Computed values

Formula & Symmetry & System & experiment & Method & Remark & Result \\
\hline
rhombohedral Cs3KO6Pb4 & R3 & - & - & DFT-r2SCAN & - & effective mass of electrons 0.41 m0 \\
CuAl2-type NiZr2 & - & +0.75% uniaxial strain along [110] & unstrained NiZr2 (I4/mcm): volume 18.32 Å³/atom (diffraction) & DFT-HSE06 & - & cell volume per atom 18.3 A^3/atom \\
rhombohedral O3TiV & R3c & - & - & DFT-PBEsol & not the ground state & net magnetization 0.27 Bohr magnetons per atom \\
tetragonal AgPtW & P4/nmm & +1.2% biaxial strain in the (001) plane & - & EAM (force field) & - & strain energy 0.958 meV per atom; half-trace of the in-plane stress tensor (compression negative) 0.712 GPa \\
Ga3AlAs2Bi2 & Cmm2 & - & - & vdW-DF-cx & - & density of states within about 0.2 eV of the Fermi energy 0.048 states/eV per atom \\
Ta3WN4 & P-6m2 & - & - & DFT-PBEsol & - & cell volume per atom 10.5 A^3/atom \\
Zr3P4 & I-43d & - & - & DFT-PBEsol & - & VRH Poisson's ratio 0.256; longitudinal sound speed in the polycrystalline material 6.777 km s⁻¹; vt (polycrystal) 3.881 km s⁻¹; Debye temperature from elastic wave velocities 500.1 K \\
B2 NiMn & Pm-3m & +0.8% uniaxial strain along [110] & - & DFT-HSE06 & - & wavenumber of the lowest-lying optical phonon at the Brillouin zone centre (negative if imaginary) 250.3 cm^-1 \\
rhombohedral BiLuO3 & R-3 & at 6 GPa & - & DFT-HSE06 & - & calculated energy band gap 3.62 eV \\
Cu2HgBrCl2I & P1 & -0.8% biaxial strain in the (001) plane & - & DD-RSH-CAM & - & calculated direct band gap 2.876 eV \\
BaAuIn5 & P4/mmm & - & - & DFT-HSE06 & - & compression modulus 43 GPa \\
rhombohedral CNNaO & R3m & at 7.5 GPa & - & DFT-PBEsol & without LO-TO splitting & maximum zone-center phonon frequency (no LO-TO splitting) 2346 cm^-1 \\
h-boron nitride & P63/mmc & - & highest zone-centre phonon 1366 cm⁻¹ (hexagonal, AA' stacking, Raman spectroscopy) & r²SCAN+rVV10 & without LO-TO splitting & maximum zone-center phonon frequency (no LO-TO splitting) 1371 cm^-1 \\
trigonal C5Mo2Si2Ti & P3m1 & - & - & DFT-PBEsol & - & wavenumber of the lowest-lying optical phonon at the Brillouin zone centre (negative if imaginary) 59.53 cm^-1 \\
orthorhombic Mo3Sn2V6Zn & Immm & on the lattice of V6Mo3Al2Zn & - & DFT-PBEsol & - & density of states within about 0.4 eV of the Fermi energy 1.109 states/eV per atom \\
Cs2KRbSe2 & P-4m2 & - & - & DFT-r2SCAN & - & effective mass of electrons 0.34 m0 \\